r2SCAN meta-GGA gives VSnS4 [P3m1] (on the lattice of VSnSe4) a magnetic moment per atom of 0.2 μB/atom.

DFT (PBEsol) gives CaFeO2 [P4/mmm] (remark: doubtful) a magnetic moment per atom of 0.7 μB/atom.

DFT (PBEsol) predicts that MnFe3 [Pm-3m] (remark: doubtful) has a magnetic moment per atom of 0.3 μB/atom.

r2SCANh predicts that MnSe2O6 [P2_1/c] (+3% uniaxial strain along [001], other dimensions held) has a magnetic moment per atom of 0.3 μB/atom.

DFT (PBE) gives MnBr2 [C2/m] (at 1.5 GPa) a magnetic moment per atom of 0.0 μB/atom.

vdW-DF gives Ni3Fe [R-3m] a magnetic moment per atom of 1.1 μB/atom. Experiment gives Fe0.25Ni0.75 (Pm-3m) a saturation moment per atom of 1.22 μB (single crystal, 300 K, atomically ordered, volume magnetization).

DFT (PBEsol) predicts that Sc2TiBiO6 [R3] has a magnetic moment per atom of 0.1 μB/atom.

DFT (PBEsol) predicts that FeCoPtNi [Pmmm] (-1.6% biaxial strain in the (010) plane) has a magnetic moment per atom of 1.4 μB/atom. Measurements on unstrained FeCoPtNi (alloy, Fm-3m) find a saturation moment per atom of 1.452 μB (50 K, isothermal magnetization).

RPBE predicts that CdMnTe2 [Cm] (+1.5% shear strain between [100] and [010]) has a magnetic moment per atom of 0.0 μB/atom.

DFT (PBEsol) gives LiFeF4 [I4_1/amd] (remark: not the ground state) a magnetic moment per atom of 0.8 μB/atom.

vdW-DF-cx gives Fe3Ni4Hg [Pmmm] (+1.6% biaxial strain in the (001) plane) a magnetic moment per atom of 1.3 μB/atom.

r2SCAN meta-GGA gives cubic perovskite TlMnF3 (+2.25% uniaxial strain along [001]) a magnetic moment per atom of 0.0 μB/atom.